Computed values

Au-Ag-Sn compound Au3AgSn3 (Cm, No. 8), -0.5% biaxial strain in the (100) plane / r2SCAN / density of states within about 0.2 eV of the Fermi energy 0.351 states/eV per atom / strain energy 0.273 meV/atom / average of the two in-plane principal stresses (tension taken as positive) -0.434 GPa
tungsten vanadium sulfide (W3VS8) (P-6m2, No. 187) / BEEF-vdW / heat of formation -0.86 eV per atom
Cu-Au-Sn compound Cu5Au5Sn2 (P2, No. 3), at 7.5 GPa / r2SCAN / first-shell Sn bond distance (max.) 2.916 Å / relative volume variation -4.862 %
W-Pt-Rh compound W6PtRh (P4/mmm, No. 123), at 1.5 GPa / PBEsol / density of states within about 0.2 eV of the Fermi energy 0.875 states/eV per atom
TaFe3 (Fm-3m) / HSE06 (remark: doubtful) / cell volume per atom 13.8 Å³/atom
Sc-Ag-Zn compound Sc2AgZn (Cmcm, No. 63) / LAK (remark: doubtful: it includes the strain energy of another functional's geometry) / heat of formation -0.24 eV per atom
fcc Ar (Fm-3m, No. 225) / rMGGAC (remark: doubtful) / hole effective mass (harmonic mean over directions) 3.821 m_0
Mg4S2SeTe (P3m1, No. 156) / PET-MAD-S 1.6 (machine-learned potential) / elastic stiffness constant C44 16.48 GPa / ν (Hill average) 0.333 / polycrystalline P-wave velocity 4.966 km/s / aggregate shear-wave velocity V_S 2.487 km/s / Debye temperature (elastic) 280.0 K
Pt2GeSi (P4/nmm, No. 129), on the lattice of Ni2GeSi / r2SCAN / nearest-neighbor distance averaged over all atoms 2.318 Å / mean distance d_avg of the 10 nearest atoms from the Pt site 2.543 Å
Ga4N2AsSb (Pmm2, No. 25) / HSE06 / heat of formation 0.00 eV per atom
Al4SnC2Se (P-6m2), on the lattice of Sc4SnC2Se / r2SCAN / nearest-neighbor distance averaged over all atoms 2.453 Å / mean distance d_avg of the 3 nearest atoms from the Al site 2.252 Å
PbAgOBr (P4/nmm, No. 129) / rVV10 / heat of formation -0.81 eV per atom
TaAuAgLiTe4 (P222, No. 16) / GAM (remark: doubtful: it includes the strain energy of another functional's geometry) / heat of formation -0.19 eV per atom
indium aluminum phosphide (InAlP2) (P-4m2, No. 115) / GW (G0W0@PBE) / computed smallest direct gap 2.442 eV; vs observed: Al0.5In0.5P (alloy, F-43m): smallest direct gap 2.69 eV (film, 5 K)
Ta2Al3 (Cmcm), at 20 GPa / PET-OMat-S (machine-learned potential) / cell volume per atom 14.8 Å³/atom
H6InGaN2F6 (Cm, No. 8), -1% biaxial strain in the (001) plane / r2SCAN (remark: doubtful) / hole effective mass (harmonic mean over directions) 4.092 m_0